Computed values

Al4PBi2Sb [P3m1], (11-20) face, 6.5 Å thick film
functional: r²SCAN
ionisation energy: 4.9 eV

TiNbO4 [Cmmm]
functional: GGA-PBE
cell parameter a: 6.683 Å
length of lattice vector b: 6.822 Å
cell parameter along the c axis: 2.987 Å
ρ: 4.993 g/cc
mean distance to the closest neighbouring atom: 2.005 Å
mean nearest-neighbour (NN) distance of niobium for a coordination number of 6: 2.038 Å

PbGe5 [C2/m], (001) face, 9.8 Å thick film
functional: GGA-PBE
E_vac − E_F: 4.5 eV

WMo2Si6 [C222], Si-site Ga (next to 4 Mo, 5 Si and 1 W), 1-in-24 replacement
functional: GGA-PBEsol
substitution energy: 0.2 eV

Ba2LaNbO6 [C2/m], neutral O self-interstitial, relative to the pure elements, supercell of 30 atoms
functional: MACE-MPA-0 (machine-learned potential)
ΔE_f: 0.4 eV

SrBiS2F, two-dimensional (2D) nanosheet
functional: SCAN
ionisation energy: 5.3 eV

TiSnSe4 [P3m1]
functional: HSE
computed largest spacing between adjacent energy levels near the Fermi level: 0.739 eV
computed HOMO-LUMO gap: 0.739 eV

alpha-PbF2 [Pnma], (010) face, 7.7 Å thick film
functional: GGA-PBEsol
electron affinity (EA): 2.3 eV

BaCd2Sb2 [P-3m1], (11-20) face, 4.9 Å thick film
functional: GGA-PBE
computed minimum vertical band gap: 1.209 eV

Cd2ZnTe3 [P3m1]
functional: bond-order (force field)
volume per atom: 32 Å^3/atom

CoSi2 [I4/mmm], ε_biaxial = -1.2%, strain plane (001)
functional: GGA-PBE
cell parameter a: 3.743 Å
cell parameter along the c axis: 5.447 Å

GaAl2As2P [P3m1], (11-20) face, 5.9 Å thick film
functional: PBEsol+D3(BJ)
remark: doubtful: it includes the strain energy of another functional's geometry
surface energy σ: 1.1 J m-2

BaPbTi2O6 [I4mm], O-site F (next to 2 Ti), 1-in-24 replacement
functional: GGA-PBEsol
substitution energy: -0.4 eV

1T-HfS2 [P-3m1], two-dimensional (2D) nanosheet, 3-layer stack
functional: HSE06@PBE
electron affinity (EA): 4.8 eV

WMoTe4 [Pmn2_1], two-dimensional (2D) nanosheet, 1 monolayer
functional: PBE+D3(BJ)
cleavage energy E_cl: 0.6 J m-2

3R-NbSe2, two-dimensional (2D) nanosheet, 1 monolayer
functional: r²SCAN
E_vac − E_F: 5.7 eV
experiment: NbSe2 (P63/mmc): work function = 5.9 eV

1T-PtSe2 [P-3m1], two-dimensional (2D) nanosheet, 2-layer stack
functional: DFT-LDA
electron affinity (EA): 4.9 eV

CaN2 [I4/mmm]
functional: r²SCAN
cell parameter a: 3.578 Å
cell parameter along the c axis: 5.968 Å
experiment: a = 3.575, c = 5.984 Å (298 K, powder X-ray diffraction)

Ti2TaAl5 [P4/mmm], neutral Al-on-Ta antisite, 32-atom cell, from the pure elements
functional: PET-OMAD-S (machine-learned potential)
ΔE_f: -0.2 eV

Mo2SSe3 [P3m1], I substituting for S (site 2 of 2), 1 in 6
functional: SevenNet-l3i5+D3(BJ) (machine-learned potential)
substitution energy: 1.0 eV

NaSrAs [P-62m], (10-10) face, 20.2 Å thick film
functional: WC
remark: doubtful: it includes the strain energy of another functional's geometry
surface energy σ: 0.8 J m-2

CoNiGe2 [Pmn2_1], neutral Ni-on-Co antisite defect, relative to the pure elements, supercell of 32 atoms
functional: r²SCAN
remark: doubtful: it includes the strain energy of another functional's geometry
ΔE_f: -0.4 eV

HfTa2C3 [I4/mmm]
functional: PET-OMAD-S (machine-learned potential)
elastic modulus C44: 119.9 GPa

yellow TlI, two-dimensional (2D) nanosheet, 2-layer stack
functional: HSE06@PBE
computed E_gap: 2.9 eV
experiment: bulk TlI (Cmcm): band gap = 2.79 eV